DFT results

Formula  Symmetry  Case  Theory  Result  experiment
Ir2CuAgAl4  No. 21  -  PBEsol  electronic DOS in a window of about ±0.2 eV centered on the Fermi energy 0.084 states/eV per atom; Hill shear modulus 97.10 GPa; E_Hill 247.9 GPa; isotropic Poisson ratio (VRH) 0.276; polycrystalline longitudinal sound velocity 5.619 km/s; transverse sound velocity vt of the polycrystalline aggregate 3.124 km/s  -
Ba2Pt2Zn  No. 166  -  HSE06  lowest Γ-point phonon frequency excluding acoustic modes (imaginary reported as negative) 47.17 cm^-1  -
Ti3Ir2NiAl3  P-62m  -  MACE-MPA-0 (machine-learned potential)  single-crystal elastic constant C44 82.77 GPa; isotropic Poisson ratio (VRH) 0.296; polycrystalline longitudinal sound velocity 5.367 km/s; transverse sound velocity vt of the polycrystalline aggregate 2.889 km/s; Debye temperature (elastic) 390.9 K  -
In2Ga2AsP3  P3m1  -  r2SCAN  theoretical Eg 0.50 eV  -
ordered Ge0.75Si0.25  No. 160  ε_biax = +2% in the (0001) plane  MACE-MPA-0 (machine-learned potential)  atomic volume 23.2 Å3/atom  -
TiNi5Sb  No. 123  -  HSE06  atomic volume 13.1 Å3/atom  -
Cd5HgS4Te2  P1  -  HSE06  atomic volume 28.5 Å3/atom  -
GaS (gallium monosulfide)  No. 166  -  DD-RSH-CAM  theoretical Eg 2.67 eV  GaS (3-layer polytype, R-3m): band gap = 2.55 eV (film, room-temperature photoluminescence)